Calculated properties

DD-PBE0 gives GaAl2P3 [#9] (-2% [100] uniaxial strain) a theoretical direct gap Eg,dir of 2.480 eV.
GGA-PBEsol gives Cd3Zn3S2Se4 [#8] a theoretical direct gap Eg,dir of 0.932 eV.
HSE06@PBE gives PbGa2Te4 [Cccm] a theoretical direct gap Eg,dir of 1.382 eV.
HSE gives AuAgS4 [#13] ((001) plane strained biaxially by +1%) a theoretical direct gap Eg,dir of 1.714 eV, a strain energy of 0.659 meV atom⁻¹ and an average in-plane stress (tensile positive) of 0.578 GPa.
HLE16 predicts that Ba2PbTe3 [P-3m1] (+1% biaxial strain in the (0001) plane) has a theoretical direct gap Eg,dir of 2.400 eV.
DD-r2SCANH predicts that carbon dioxide [#136] (2 GPa) has a theoretical direct gap Eg,dir of 12.33 eV.
GW (G0W0 from r2SCAN) gives AlGa3S4I4 [#8] a theoretical direct gap Eg,dir of 3.148 eV.
Measurements on InGaS3 (P61) find a band gap of 2.73 eV (imaging spectroscopic ellipsometry). r²SCAN predicts that InGaS3 [#169] has a theoretical direct gap Eg,dir of 2.655 eV.
HSE gives HfZrTi2O8 [Pm] a theoretical direct gap Eg,dir of 5.016 eV.
N12 predicts that FeGa3 [P42/mnm] has a theoretical direct gap Eg,dir of 0.705 eV.
DSH gives cadmium aluminate [#74] ((001) plane strained biaxially by +1.5%) a theoretical direct gap Eg,dir of 5.200 eV.
In experiments on Sc2S3 (Fddd), the band gap is 2.8 eV. WC gives scandium(III) sulfide [#70] a theoretical direct gap Eg,dir of 0.984 eV.
r2SCAN+D3(BJ) gives FeO4 [#15] (1.5 GPa) (remark: doubtful: two programs disagree under rev-vdW-DF2) a theoretical direct gap Eg,dir of 0.796 eV.
PBE0 predicts that Ga4Al4P5As3 [#25] (4 GPa) has a theoretical direct gap Eg,dir of 2.773 eV and a median optical transition energy of 6.053 eV.
r2SCAN+rVV10 gives Hg3GeO4 [#1] ((100) plane strained biaxially by -0.75%) a theoretical direct gap Eg,dir of 2.438 eV.
PBE0 predicts that KNa2P [#160] has a theoretical direct gap Eg,dir of 1.201 eV.
HSE gives Pb6CdSnSe8 [#10] (-1% [100] uniaxial strain) a theoretical direct gap Eg,dir of 0.472 eV, a strain energy of 0.522 meV atom⁻¹ and a uniaxial tensile stress (negative in compression) of -0.561 GPa.
mBJ gives Al5P2AsSb2 [#44] (6 GPa) a theoretical direct gap Eg,dir of 1.470 eV.
HISS gives C12H7NO3 [#2] (3 GPa) a theoretical direct gap Eg,dir of 3.013 eV.
Experiment gives unstrained SnO (P4/nmm) a smallest direct gap of 2.27 eV. r2SCAN+rVV10 gives tin monoxide [#31] ((100) plane strained biaxially by -1.5%) a theoretical direct gap Eg,dir of 2.251 eV.
RS-DDH gives C28H22O2S4 [P21/c] (at 1 GPa) a theoretical direct gap Eg,dir of 2.120 eV.
HSE06+D3 gives boron triiodide [#176] (6 GPa) a theoretical direct gap Eg,dir of 2.829 eV and an orientationally averaged effective hole mass (harmonic average) of 0.554 m_e.
sX-LDA predicts that BaCu2TiS4 [#23] (4.5 GPa) has a theoretical direct gap Eg,dir of 1.494 eV.
HSE predicts that K2Li2SeTe [P4mm] has a theoretical direct gap Eg,dir of 3.239 eV.